DFT-PBE gives spinel CdIn2O4 [Fd-3m] a computed band gap of 1.1 eV.
DFT-PBE predicts that rocksalt niobium monocarbide (at 4.5 GPa) has a computed band gap of 0.0 eV. Experiment gives NbC (NaCl type, Fm-3m) at ambient pressure a band gap of 0 eV (a metal, no gap).
DFT-PBEsol gives Al<sub>5</sub>InN<sub>6</sub> [No. 156] (+5.4% shear strain between [1-100] and [11-20]) a computed band gap of 1.3 eV.
DFT-r2SCAN predicts that K<sub>3</sub>Nb<sub>2</sub>O<sub>9</sub>Ta [No. 8] has a computed band gap of 2.4 eV.
DFT-r2SCAN gives Ag<sub>2</sub>GeO<sub>4</sub>Pb [No. 164] (at 6 GPa) a computed band gap of 0.0 eV.
DFT (LDA) gives HgInGaTe4 [I-4] (+2.25% biaxial strain in the (001) plane, other dimensions held) a computed band gap of 0.4 eV.
r2SCAN+rVV10 predicts that MoN<sub>3</sub>W<sub>2</sub> [No. 156] (-1% biaxial strain in the (0001) plane) has a computed band gap of 0.0 eV.
vdW-DF predicts that Al<sub>2</sub>BaHfO<sub>6</sub> [No. 155] has a computed band gap of 3.3 eV.
HSE06@PBE predicts that CaCH<sub>2</sub>O<sub>3</sub>Cl [No. 12] (+2% biaxial strain in the (001) plane) has a computed band gap of 5.3 eV.
GW (G₀W₀@PBE) gives γ-cuprous bromide (+2% biaxial strain in the (111) plane, other dimensions held) a computed band gap of 1.2 eV. In the lab, unstrained CuBr (F-43m) shows a band gap of 3.0 eV (approximate).
r2SCANh gives titania [No. 122] (on the lattice of SnO2) a computed band gap of 4.9 eV. Experimentally, unstrained TiO2 (phase not stated) has a band gap of 3.0 eV (bulk).
DFT-HSE06 predicts that HfO<sub>9</sub>Sr<sub>3</sub>Ti<sub>2</sub> [No. 123] has a computed band gap of 3.2 eV.
PBE0 gives CdI2-type hafnium disulphide (-0.5% biaxial strain in the (0001) plane) a computed band gap of 2.3 eV. Measurements on unstrained HfS2 (P-3m1) find a band gap of 1.9 eV.
HSE06@PBE gives hafnium orthosilicate [No. 109] (on the lattice of GeSiO4) a computed band gap of 5.7 eV. As measured, unstrained HfSiO4 (amorphous) has a band gap of 6.0 eV.
DFT-HSE06 gives B<sub>2</sub>NP [No. 187] (at 4 GPa) a computed band gap of 0.7 eV.
DFT-HSE06 predicts that wurtzite indium(III) arsenide (-2% biaxial strain in the (0001) plane) has a computed band gap of 0.3 eV. In the lab, InAs (wurtzite, P63mc) shows a band gap of 0.44 eV (nanostructure, 300 K, polarized photocurrent spectroscopy).